Simulation summary

| Crystal | Space group | experimental value | Method | Result |
|---|---|---|---|---|
| SrTaF7 | P21/m | - | r²SCAN0 | electronic dielectric constant 2.26; frequency of the softest optical mode at the Brillouin-zone center 46 cm-1; top of the phonon spectrum at Γ with the LO–TO correction applied 685 cm-1 |
| tetragonal silver aluminum telluride | I-42d | - | phonons at Γ and the response to a field (r²SCAN) | εs (AMSET input) 9.5; effective phonon energy for polar optical scattering 27 meV |
| orthorhombic barium dititanate (111) | Cmcm | - | r²SCAN | surface formation energy 0.45 J/m² |
| rhombohedral ZrMnO3 | R3c | - | r²SCAN+U | theoretical density 5.28 g cm⁻³; formation energy with respect to competing phases 28 meV/atom |
| Zn3In2S6 | R3 | Zn3In2S6 (P3m1): volume = 22.29 Å³/atom (diffraction) | r²SCAN+rVV10 | volume per atom 22.0 Å3/atom |
| tetragonal Tc3Nb2Ca | P4/mmm | - | r²SCAN | current spin polarization P (majority minus minority) -2 %; lowest Drude plasma frequency in any crystal direction 3.38 eV; ωp (maximum over directions) 5.92 eV; ρλ product 9.0 10⁻¹⁶ Ω m²; resistivity × electron MFP, best axis 7.3 10⁻¹⁶ Ω m²; ρλ along the worst axis 17.5 10⁻¹⁶ Ω m² |
| DyCrO3 | Pnma | - | Boltzmann equation in r²SCAN+U | κC/(κP + κC) at T = 300 K (r2SCAN+U phonon BTE) 3.56 %; mean fractional linewidth ⟨Γ/ω⟩ at T = 300 K from the r2SCAN+U phonon Boltzmann equation 1.41 % |
| orthorhombic CdSr2SbP | Cmc21 | - | G0W0@r²SCAN, with spin-orbit coupling where it matters, averaged at 300 K, over all directions | ⟨mh*⟩ (G₀W₀) 0.536 m0 |